Computed values

We ran GGA-PBEsol on a (110) slab of Sc2GaN3 (I4/mmm) (8.8 Å film) and found that its electron affinity is 2.86 eV. When a (111) film of CaF2 (about 13 Å thick) is calculated with r²SCAN, the electron affinity is 1.00 eV. When a sheet of SnSSe (P63mc) (1 layer) is calculated with PBE+D3(BJ) (remark: doubtful), the electron affinity is 5.38 eV. We ran GGA-PBE on a (100) film of GeSiN2O (about 10 Å thick (on the ordered crystal's own axes), with As for the outermost N) and found that its electron affinity is 3.81 eV. When a (10-10) film of GaAs (about 10 Å thick, with Sb for the outermost As) is calculated with DFT-LDA, the electron affinity is 4.14 eV. We ran r²SCAN on a sheet of ordered InSe0.5S0.5 (P-3m1) (2 layers) and found that its electron affinity is 4.62 eV. We ran r²SCAN+D3(BJ)-ATM on a (110) slab of cubic diamond (C) (13.8 Å film, hydrogen-capped) and found that its electron affinity is 0.59 eV. We ran HSE on a (110) slab of γ-CuCl (11.5 Å film) (remark: doubtful: the cells may differ in a second way, such as a distortion that only some of them made, so their differences needn't come from the stated change) and found that its electron affinity is 3.54 eV. When a sheet of PtS2 (P-3m1) (4 layers) is calculated with optB88-vdW, the electron affinity is 5.06 eV. When a (110) slab of zinc-blende AlAs (10.0 Å film) is calculated with HSE, the electron affinity is 4.30 eV. Experimentally, AlAs (F-43m) has an electron affinity of 3.5 eV (approximate value). When the (010) surface of HfZrO4 (Pc) (15.7 Å film) is calculated with r²SCAN, the electron affinity is 3.33 eV. When a (10-10) slab of wurtzite InAs (3.7 Å film) is calculated with r²SCAN, the electron affinity is 3.56 eV. Experiment gives InAs (F-43m) an electron affinity of 4.9 eV. We ran PBE0@PBE on a (11-20) slab of MgGeN2 (P3m1) (9.6 Å film) and found that its electron affinity is 3.31 eV. We ran GGA-PBE on the (010) surface of M-YTaO4 (C2/c) (11.1 Å film) and found that its electron affinity is 3.35 eV. When the (010) surface of Sn2Sb2SeTe4 (Cm) (12.2 Å film) is calculated with GGA-PBEsol, the electron affinity is 4.10 eV. When the (100) surface of Al3As2Sb (Imm2) (4.1 Å film) is calculated with GGA-PBEsol, the electron affinity is 3.78 eV. When the (001) surface of KO4Cl (Pnma) (7.3 Å film) is calculated with GGA-PBEsol, the electron affinity is 1.76 eV. We ran GGA-PBEsol on a (111) slab of vacancy-ordered double perovskite Cs2TeCl6 (Fm-3m) (12.1 Å film) and found that its electron affinity is 3.42 eV. When the (100) surface of K2PdAs2 (Cmcm) (6.6 Å film) is calculated with r²SCAN, the electron affinity is 1.01 eV. We ran r²SCAN+D3(BJ)-ATM on a sheet of ordered W0.5Mo0.5Se2 (Pmmn) (1 layer) and found that its electron affinity is 3.84 eV. We ran PBE+D3(BJ) on a (0001) slab of beta-Si3N4 (5.8 Å film) and found that its electron affinity is 3.62 eV. Experiment gives Si3N4 (amorphous) an electron affinity of 2.1 eV. We ran GGA-PBEsol on a (111) slab of Sr2FeH6 (Fm-3m) (8.6 Å film) (remark: doubtful) and found that its electron affinity is 1.11 eV. We ran revTPSS on a sheet of ZrSSe and found that its electron affinity is 5.28 eV. We ran HSE06@PBE on a (0001) slab of hexagonal Na3P (13.2 Å film) (remark: doubtful: the k-mesh, or the interpolation on it, may be too coarse) and found that its electron affinity is 1.98 eV. We ran r²SCAN+D3(BJ) on a sheet of LaYO2I2 (Imma) (1 layer) and found that its electron affinity is 2.56 eV. We ran GGA-PBEsol on a (11-20) slab of ordered Si0.5Ge0.25Sn0.25 (P3m1) (6.1 Å film, hydrogen-capped) and found that its electron affinity is 3.22 eV. We ran r²SCAN+D3(BJ) on a sheet of WMoS2Te2 (Cm) (1 layer) and found that its electron affinity is 3.82 eV. We ran rev-vdW-DF2 on a sheet of ordered W0.5Mo0.5O3 (Amm2) (1 layer) (remark: doubtful) and found that its electron affinity is 8.18 eV. When a (11-20) slab of wurtzite AlN (9.4 Å film) is calculated with HSE03, the electron affinity is 2.57 eV. Experiment gives AlN (P63mc) an electron affinity of 1.9 eV. When a (11-20) slab of Zn3STe2 (P3m1) (8.3 Å film) is calculated with HSE06@PBE, the electron affinity is 3.22 eV. We ran HSE on a (100) slab of GeO2 (P43212) (10.0 Å film) and found that its electron affinity is 4.67 eV. We ran GGA-PBE on a sheet of CdI2-type HfSe2 (2 layers) and found that its electron affinity is 5.03 eV.